cubic Ta$_{4}$Mn$_{2}$B (#227) was studied in DFT-PBE, where its largest local spin magnetic moment μ$_{spin}$ equals 0.610 Bohr magnetons.
Within DFT-r2SCAN, hexagonal gadolinium oxide (Gd$_{2}$O$_{3}$) (#191) is found to have a largest local spin magnetic moment μ$_{spin}$ of 6.758 Bohr magnetons.
La3Ni4Sn4 (Immm) was studied in DFT-PBE, where its largest local spin magnetic moment μ$_{spin}$ equals 0.000 Bohr magnetons.
VTaO4 (Cmc21) was studied in r2SCANh (remark: not the ground state), where its largest local spin magnetic moment μ$_{spin}$ equals 1.581 Bohr magnetons.
Within PBE+U, orthorhombic RbHgCrF$_{6}$ (#74) is found to have a largest local spin magnetic moment μ$_{spin}$ of 2.900 Bohr magnetons.
Within DFT-r2SCAN, tetragonal BaMnSb$_{2}$ (#139) is found to have a largest local spin magnetic moment μ$_{spin}$ of 4.131 Bohr magnetons. As measured, it has an ordered moment of 3.95 μB (for Mn, at 4 K, by neutron diffraction, on a single crystal).
Within DFT-r2SCAN, orthorhombic Sr$_{2}$NbVO$_{7}$ (#36) is found to have a largest local spin magnetic moment μ$_{spin}$ of 0.000 Bohr magnetons.
ZnMn3O7 (R-3) was studied in DFT-r2SCAN, where its largest local spin magnetic moment μ$_{spin}$ equals 2.940 Bohr magnetons.